1. O₆Pb₂ScTa [I4/m]: MACE-MPA-0+D3(BJ) (machine-learned potential) (remark: without LO-TO splitting) maximum zone-center phonon frequency (no LO-TO splitting) 788 cm-1 [experimental value: O6Pb2ScTa (Fm-3m): highest zone-centre phonon = 823 cm⁻¹ (single crystal, Raman scattering)]
2. Au₂CaSn₂Y [P3̄m1]: HSE06 (remark: without LO-TO splitting) maximum zone-center phonon frequency (no LO-TO splitting) 193 cm-1
3. HfN₆WZr₄ [C2/m]: PBEsol (remark: without LO-TO splitting) maximum zone-center phonon frequency (no LO-TO splitting) 766 cm-1
4. C₂H₂N₂S₂ [Pbca], pressure: 1.5 GPa: CHGNet 0.3.0+D3(BJ) (machine-learned potential) (remark: doubtful: it relaxed to a cell whose proportions differ from the given one's by over 8%; without LO-TO splitting) maximum zone-center phonon frequency (no LO-TO splitting) 2976 cm-1
5. F₅SrY [Immm]: PET-MAD-S 1.6 (machine-learned potential) (remark: without LO-TO splitting) maximum zone-center phonon frequency (no LO-TO splitting) 505 cm-1
6. O₅TiW [Amm2]: SevenNet-l3i5 (machine-learned potential) (remark: without LO-TO splitting) maximum zone-center phonon frequency (no LO-TO splitting) 845 cm-1
7. Hf₃Pt [Pm3̄n]: SOGGA (remark: without LO-TO splitting) maximum zone-center phonon frequency (no LO-TO splitting) 210 cm-1
8. Ga₄N₇Y₃ [R3m]: PET-OMat-S (machine-learned potential) (remark: without LO-TO splitting) maximum zone-center phonon frequency (no LO-TO splitting) 619 cm-1
9. AlGa₂N₄Sc [I4̄]: SevenNet-l3i5 (machine-learned potential) (remark: without LO-TO splitting) maximum zone-center phonon frequency (no LO-TO splitting) 647 cm-1
10. Mn₂SiSnY [I4mm]: MACE-MPA-0 (machine-learned potential) (remark: not the ground state; without LO-TO splitting) maximum zone-center phonon frequency (no LO-TO splitting) 299 cm-1
11. CdHg₄MgP₄ [C2/m]: MACE-MPA-0 (machine-learned potential) (remark: without LO-TO splitting) maximum zone-center phonon frequency (no LO-TO splitting) 271 cm-1
12. Co₅CuGe₃ [P6₃/mcm]: PET-OMat-S (machine-learned potential) (remark: without LO-TO splitting) maximum zone-center phonon frequency (no LO-TO splitting) 316 cm-1
13. Ag2PdO2 [Immm], -1% biaxial strain in the (010) plane: PET-MAD-S 1.6 (machine-learned potential) (remark: without LO-TO splitting) maximum zone-center phonon frequency (no LO-TO splitting) 507 cm-1
14. BaZrSn2O6 [P4mm]: MACE-MPA-0 (machine-learned potential) (remark: without LO-TO splitting) maximum zone-center phonon frequency (no LO-TO splitting) 664 cm-1
15. FeNi₂Ta [P4/mmm]: PET-OMat-S (machine-learned potential) (remark: without LO-TO splitting) maximum zone-center phonon frequency (no LO-TO splitting) 254 cm-1
16. Hg3SeTe2 [I-4m2], at 6 GPa: Stillinger-Weber (force field) (remark: without LO-TO splitting) maximum zone-center phonon frequency (no LO-TO splitting) 226 cm-1